Formula	Symmetry	System	Functional	Remark	Result	observed
Zr2PbSrO6	I-42m	+3% (001) biaxial strain	DFT (PBE)	-	direction-averaged hole mass mh (harmonic mean) 1.633 m_e	-
TaTiN2	P3m1	biaxially strained by +2.4% in the (0001) plane, cell otherwise fixed	DFT (PBEsol)	-	electronic DOS in a window of about ±0.2 eV centered on the Fermi energy 0.692 states/eV per atom; mean carrier speed at the Fermi energy 2.802 10⁵ m/s; E_strained − E_unstrained 18.20 meV atom⁻¹; average of the two in-plane principal stresses (tension taken as positive) 9.992 GPa	-
InScN2	P3m1	-	DFT (PBEsol)	doubtful	direction-averaged hole mass mh (harmonic mean) 0.583 m_e	-
NbHfN2	P-6m2	+1% (0001) biaxial strain	TPSS	-	electronic DOS in a window of about ±0.2 eV centered on the Fermi energy 0.379 states/eV per atom; mean carrier speed at the Fermi energy 4.384 10⁵ m/s	-
Ga2NP	P-3m1	-	rev-vdW-DF2	-	electronic DOS in a window of about ±0.2 eV centered on the Fermi energy 0.337 states/eV per atom; mean carrier speed at the Fermi energy 8.800 10⁵ m/s	-
Ga4SbAs3	P-43m	-	BLYP	doubtful	lowest optical-branch frequency at the BZ center (negative for an imaginary mode) 70.80 cm⁻¹	-
ZrSnSiO6	P2	-	PBE0@PBE	-	calculated E_gap 5.99 eV	-
GaInCu2Te4	I-4	under uniaxial strain of +1.5% in the [001] direction	DFT (PBEsol)	-	average volume per atom 28.2 Å^3/atom	-
AlFeMg4O7	P63/mmc	-	PBE+U	-	maximum site-projected spin moment 4.330 μ_B	-
Ru3Co	Pmm2	-	PET-OMat-S (machine-learned potential)	-	average volume per atom 13.0 Å^3/atom	-
Hf2N2O	Cmcm	at the lattice parameters of Ti2N2O	DFT (PBEsol)	doubtful: this method may have relaxed the cell to another structure than the given one	direction-averaged hole mass mh (harmonic mean) 0.448 m_e	-
VPBr	-	isolated sheet, under an in-plane biaxial strain of -1%	DFT (PBEsol)	-	average nearest-neighbour interatomic distance 2.407 Å; thickness excluding van der Waals radii 3.142 Å; minimum first-shell coordination distance d_min of P 2.330 Å; distance from P to its farthest first-shell neighbor 2.330 Å	-
Zr2HfN3	Cm	-	PET-OMAD-S (machine-learned potential)	-	bulk modulus K 231 GPa	-
Mo2AlKO8	P-3m1	-1.2% (0001) biaxial strain	DFT (PBE)	-	average volume per atom 16.4 Å^3/atom	-
Ta4NbCr3C4	Pm	+5.4% shear strain between [001] and [010]	DFT (PBEsol)	-	electronic DOS in a window of about ±0.4 eV centered on the Fermi energy 0.551 states/eV per atom; E_strained − E_unstrained 18.79 meV atom⁻¹; shear component of the stress tensor 9.144 GPa	-
AuCu3-type Ga3Sc	-	-	DFT (PBE)	-	calculated density 6.009 g/cm3; average nearest-neighbour interatomic distance 2.917 Å; lattice parameter a 4.126 Å; mean distance between the scandium site and the 12 closest atoms 2.917 Å	a = 4.092 Å (cubic AuCu3-type, powder X-ray diffraction)
Ga5Al3P4As4	Cm	-	GFN1-xTB (tight binding)	without LO-TO splitting	top zone-centre optical mode 398 cm⁻¹	-
Sn2SSe	Pmn21	-	r²SCAN+rVV10	without LO-TO splitting	top zone-centre optical mode 264 cm⁻¹	-
Hf2ZrSSe5	P3m1	under uniaxial strain of +0.5% in the [0001] direction	HSE06@PBE	-	calculated E_gap 1.17 eV	-
HgTe	P3221	-	DFT (LDA)	doubtful: it relaxed to a cell whose proportions differ from the given one's by over 8%	average volume per atom 26.2 Å^3/atom	HgTe (F-43m): volume = 34.01 Å³/atom (diffraction)
L12 LuAl3	Pm-3m	on the lattice of LuGa3	MACE-MPA-0 (machine-learned potential)	-	longitudinal sound speed in the polycrystalline material 5.206 km s⁻¹; transverse sound velocity vt of the polycrystalline aggregate 3.221 km s⁻¹; Debye temperature derived from elastic moduli 398.9 K	-
Hg4S2SeTe	P3m1	10% unlike-species pairs, P3m1 ordering	Stillinger-Weber (force field)	-	E_rel (reference: P3m1 ordering, 40% unlike pairs) 0.039 meV atom⁻¹	-
PdMn	R-3m	-	LDA (VWN)	not the ground state	calculated E_gap 0.00 eV	PdMn (P4/mmm): band gap = 0 eV (metallic, no gap)
Co2CdMg3Te6	Pm	-	DFT (PBE)	-	mean distance between the cobalt site and the 4 closest atoms 2.648 Å	-